Computed values

formula; space group; case; expt.; method; remark; result
Sn6CeLu; P4/mmm, No. 123; -; -; PW91; -; "mean density of states in a window of roughly ±0.2 eV centred on EF 1.046 states/eV per atom; spin polarization near EF 36.80 %; largest local magnetic moment (spin contribution) 0.686 Bohr magnetons"
TaGe; F-43m, No. 216; -; -; MACE-MPA-0 (machine-learned potential); without LO-TO splitting; highest Γ-point phonon frequency 185 cm-1
GaCu2ScO4; C2/m, No. 12; -; -; PBEsol; -; effective mass of electrons 0.48 m_e
AgNbO3; C2/m; -; -; PBEsol; -; lowest Γ-point phonon frequency excluding acoustic modes (imaginary reported as negative) -62.15 cm-1
ordered Cd0.875Zn0.125S; P3m1, No. 156; -0.8% biaxial strain in the (11-20) plane; -; mBJ; -; computed smallest valence-to-conduction band gap at the same k-point 2.766 eV
ZrHfMgBaO6; Pmmm, No. 47; -; -; HSE06@PBE; -; computed band gap Eg 3.52 eV
hexagonal tungsten carbide; P-6m2, No. 187; -; -; r²SCAN; without LO-TO splitting; highest Γ-point phonon frequency 618 cm-1
ordered Na0.25Rb0.75H; Pmmm, No. 47; +1% uniaxial strain along [010]; -; CHGNet 0.3.0 (machine-learned potential); -; "E(ε) − E(0) 0.197 meV/atom; uniaxial stress (tension positive) 0.250 GPa"
ordered LiTa0.5Nb0.5O3; R3, No. 146; -1% uniaxial strain along [0001]; -; optB88-vdW; -; computed smallest valence-to-conduction band gap at the same k-point 3.426 eV
GaCsO2; Fd-3m, No. 227; at 15 GPa; -; HSE06@PBE; -; computed band gap Eg 5.96 eV
Sc2YLaO6; R32, No. 155; at 8 GPa; -; PBE; -; computed smallest valence-to-conduction band gap at the same k-point 3.963 eV
B2 NbRu; Pm-3m, No. 221; -; volume 16.14 Å³/atom (diffraction); PBEsol; -; V/N 15.4 Å3/atom
SnSb; P4/mmm; +0.75% uniaxial strain along [110]; -; PBE; -; "mean density of states in a window of roughly ±0.2 eV centred on EF 0.569 states/eV per atom; E(ε) − E(0) 0.129 meV/atom; uniaxial stress (tension positive) 0.148 GPa"
Bi2PdPtSc2; R3m, No. 160; -; -; SCAN; doubtful: it includes the strain energy of another functional's geometry; heat of formation -1.13 eV atom⁻¹
B2 MgAg; -; -; C11 83.8 GPa (single crystal, 300 K, ultrasonic pulse-echo), C12 56.35 GPa (single crystal, 300 K, ultrasonic pulse-echo); r²SCAN; -; "mean density of states in a window of roughly ±0.2 eV centred on EF 0.264 states/eV per atom; Fermi-surface average of vF 13.80 10⁵ m/s; G_VRH 31.42 GPa; Young's modulus (Voigt–Reuss–Hill average) 82.31 GPa; second-order elastic constant C11 89.76 GPa; second-order elastic constant C12 63.46 GPa"
SnSiO4; P21; on the lattice of GeSiO4; -; PBE; -; effective mass of electrons 0.48 m_e
AgTiGe; I4/mmm, No. 139; -; -; PET-OMat-S (machine-learned potential); -; second-order elastic constant C44 37.27 GPa
Mg3Hf2O7; Cmc21; +4.5% biaxial strain in the (001) plane; -; r²SCAN; doubtful; hole effective mass mh* harmonically averaged over directions 1.217 m_e
PtWSe4; P-3m1, No. 164; -; -; r2SCAN+rVV10; doubtful; mean density of states in a window of roughly ±0.2 eV centred on EF 0.189 states/eV per atom
Fe2Co7Pt; P3m1; -; -; PET-OMat-S (machine-learned potential); without LO-TO splitting; highest Γ-point phonon frequency 277 cm-1
molybdic oxide; -; 2D form; -; LAK; -; computed smallest valence-to-conduction band gap at the same k-point 3.228 eV
In2BAlN4; I-42m, No. 121; -; -; PBE; -; "crystal density 5.816 g cm⁻³; average nearest-neighbor distance 1.809 Å; length of lattice vector a 4.467 Å; lattice constant c 9.256 Å; average B-site bond length (4 nearest neighbors) 1.642 Å"
GaInP2; P3m1; -; -; LDA; -; V/N 22.1 Å3/atom
ordered Al0.5Ga0.5P; P3m1, No. 156; -; -; PBEsol; without LO-TO splitting; highest Γ-point phonon frequency 436 cm-1
rutile GeO2; P42/mnm; at 7.5 GPa; GeO2 (rutile, P42/mnm) at ambient pressure: band gap 4.68 eV (10 K, optical absorption); HSE06; -; computed smallest valence-to-conduction band gap at the same k-point 3.961 eV
SnNiCu2; F-43m, No. 216; -; SnNiCu2 (Fm-3m): volume 13.26 Å³/atom (diffraction); PBE; -; V/N 14.0 Å3/atom
chalcopyrite CdSiAs2; I-42d; -; -; r²SCAN; -; V/N 24.0 Å3/atom
Ta2In2SrO9; I4/mmm, No. 139; at 4 GPa; -; PBEsol; -; V/N 12.6 Å3/atom
Pt2PdTe3; Cmc21, No. 36; -1% biaxial strain in the (001) plane; -; PBE; -; V/N 22.2 Å3/atom
MoCo2Al; Fm-3m; -3% uniaxial strain along [001]; -; SevenNet-l3i5 (machine-learned potential); -; V/N 12.7 Å3/atom
PtNi; P-6m2, No. 187; on the lattice of NiAg; unstrained Ni0.5Pt0.5 (alloy, Fm-3m): ordered moment 0.28 μB (for Ni, magnetic diffuse neutron scattering); PBEsol; -; "N(EF) 1.930 states/eV per atom; spin polarization near EF -77.98 %; largest local magnetic moment (spin contribution) 0.810 Bohr magnetons"
AlFe3Mo3Ge; Pm, No. 6; +0.8% biaxial strain in the (010) plane; -; PBE; -; V/N 14.1 Å3/atom